SevenNet-l3i5 (machine-learned potential) run on ordered Mg0.75Zn0.25F2 (Immm) finished: cell volume per atom = 11.5 A^3/atom
WC run on cubic BaZrO3 finished: cell volume per atom = 14.7 A^3/atom [measured: volume 14.73 Å³/atom (diffraction)]
DFT-PBE run on B1 PbSe finished: cell volume per atom = 30.1 A^3/atom [measured: volume 28.45 Å³/atom (120 K, diffraction)]
DFT-PBE run on NaHgH3 (Pm-3m) finished: cell volume per atom = 12.8 A^3/atom
DFT-PBE run on ordered W0.6Mo0.4 (Fmmm) finished: cell volume per atom = 16.0 A^3/atom
rev-vdW-DF2 run on FeOCl (Pmmn) finished: cell volume per atom = 15.7 A^3/atom [measured: volume 16.47 Å³/atom (diffraction)]
DFT-PBE run on ordered Mg0.5Zn0.5O (Cm) finished: cell volume per atom = 12.3 A^3/atom
DFT (LDA) run on ordered CuBr0.5Cl0.5 (P-4m2) finished: cell volume per atom = 19.6 A^3/atom
DFT-PBEsol run on TiTaSi4 (F222) finished: cell volume per atom = 14.1 A^3/atom
DFT (LDA) run on MgCo2S4 (Fd-3m) finished: cell volume per atom = 15.8 A^3/atom
PBE+D3(BJ) run on Ta2SnSe6 (C2/m) finished: cell volume per atom = 22.8 A^3/atom
PET-OMat-S (machine-learned potential) run on Mg3STe2 (P-3m1) finished: cell volume per atom = 23.6 A^3/atom